Computed values

* ordered Hf0.25Zr0.5Ti0.25N (Pmm2), ε_biax = +3% in the (001) plane: r²SCAN lattice parameter a 3.270 Å, unit-cell edge length b 4.637 Å, c 6.239 Å, mass density 8.160 g/cm³, mean nearest-neighbor separation 2.234 Å, shortest center-to-vertex distance in the Ti coordination polyhedron 2.202 Å
* TiSe (Pnma), ε_[100] = +0.8%, uniaxial: GGA-PBEsol lattice parameter a 6.453 Å, unit-cell edge length b 3.402 Å, c 6.149 Å, mass density 6.241 g/cm³, mean nearest-neighbor separation 2.517 Å, shortest center-to-vertex distance in the Se coordination polyhedron 2.517 Å; vs observed: TiSe (Pnma): a = 6.462, b = 3.494, c = 6.222 Å (X-ray diffraction, on the paper's own axes)
* In2Al2BAs5 (Cm), ε_biax = -1% in the (001) plane: GGA-PBEsol lattice parameter a 20.64 Å, unit-cell edge length b 3.926 Å, c 5.743 Å, mass density 4.959 g/cm³, mean nearest-neighbor separation 2.338 Å, shortest center-to-vertex distance in the As coordination polyhedron 2.075 Å
* Co2SnPO7 (Cm): PBE+U lattice parameter a 6.632 Å, unit-cell edge length b 8.069 Å, c 5.419 Å, interaxial angle β in the conventional cell 108.9 degrees
* ordered In0.375Ga0.25Al0.375N (P3m1): GGA-PBE lattice parameter a 3.310 Å, c 21.69 Å, mass density 5.462 g/cm³, mean nearest-neighbor separation 1.975 Å
* TaRuCoAl (P4mm), 4 GPa: GGA-PBEsol lattice parameter a 3.049 Å, c 5.763 Å, mass density 11.40 g/cm³, mean nearest-neighbor separation 2.571 Å, shortest center-to-vertex distance in the Co coordination polyhedron 2.560 Å, longest Co bond length in the first coordination shell 3.049 Å
* ordered Si2.5Ge0.5N4 (Pm), ε_biax = -1.5% in the (001) plane: GGA-PBE lattice parameter a 7.603 Å, unit-cell edge length b 2.910 Å, c 7.778 Å, mass density 3.593 g/cm³, mean nearest-neighbor separation 1.740 Å, shortest center-to-vertex distance in the Si coordination polyhedron 1.724 Å
* TaVS5 (I4mm), 0.5 GPa: GGA-PBE lattice parameter a 6.313 Å, c 11.09 Å, mass density 2.947 g/cm³, mean nearest-neighbor separation 2.229 Å, shortest center-to-vertex distance in the Ta coordination polyhedron 2.256 Å, longest Ta bond length in the first coordination shell 2.353 Å
* AlGe2TaO6 (P4/mmm): GGA-PBEsol lattice parameter a 3.861 Å, c 7.660 Å, mass density 6.530 g/cm³, mean nearest-neighbor separation 2.011 Å
* ordered Ca3AsCl1.5Br1.5 (Pmmm), ε_biax = -4.5% in the (001) plane: GGA-PBEsol lattice parameter a 5.465 Å, unit-cell edge length b 5.574 Å, c 11.71 Å, mass density 3.429 g/cm³, mean nearest-neighbor separation 2.740 Å, shortest center-to-vertex distance in the Br coordination polyhedron 2.733 Å
* ordered Ge0.75Si0.25O2 (C2), ε_biax = -1.6% in the (010) plane: GGA-PBE lattice parameter a 7.090 Å, unit-cell edge length b 7.244 Å, c 7.088 Å, mass density 3.412 g/cm³, mean nearest-neighbor separation 1.709 Å, shortest center-to-vertex distance in the Si coordination polyhedron 1.636 Å
* ordered Ga0.5Al1.5O3 (Cm): GGA-PBEsol lattice parameter a 11.91 Å, unit-cell edge length b 2.942 Å, c 5.686 Å, mass density 4.238 g/cm³, mean nearest-neighbor separation 1.818 Å, interaxial angle β in the conventional cell 104.1 degrees